GeBi₂Te₄ (R3̄m), 4 GPa | r2SCAN+rVV10 | calculated energy gap: 0.41 eV; vs experiment: GeBi2Te4 (R-3m) at ambient pressure: band gap = 0.18 eV
Ti₂Hf₂C₃N (R3̄m), uniaxial strain ∥ [0001]: -3% | GGA-PBE | calculated energy gap: 0.00 eV
Al₄P₃As (R3m) | GGA-PBEsol | calculated energy gap: 1.22 eV
Zn₆HfSrGe₃ (P6̄) | GGA-PBE | calculated energy gap: 0.00 eV
h-scandium nitride (P6₃/mmc) | PBE0 | calculated energy gap: 2.19 eV; vs experiment: ScN (rock salt, Fm-3m): band gap = 1.2 eV (ARPES)
Sc₅YN₆ (P2/m) | HSE06 | calculated energy gap: 0.85 eV
Nb2S3Se (P-3m1) | GGA-PBE | calculated energy gap: 0.00 eV
LuLaF₆ (P2/m) | GGA-PBEsol | calculated energy gap: 6.34 eV
Ta2O5 (Pbam) | revPBE | calculated energy gap: 3.03 eV; vs experiment: Ta2O5 (phase not stated): band gap = 4.0 eV (approximate)
TiGeO4 (Pnc2) | GGA-PBE | calculated energy gap: 2.38 eV
TiHfPb₂O₆ (P4/mmm) | GGA-PBEsol | calculated energy gap: 1.69 eV
Al₄Te₂SeS (P3m1), under biaxial strain of +3% in the (0001) plane | GW (G0W0@PBEsol) | calculated energy gap: 1.31 eV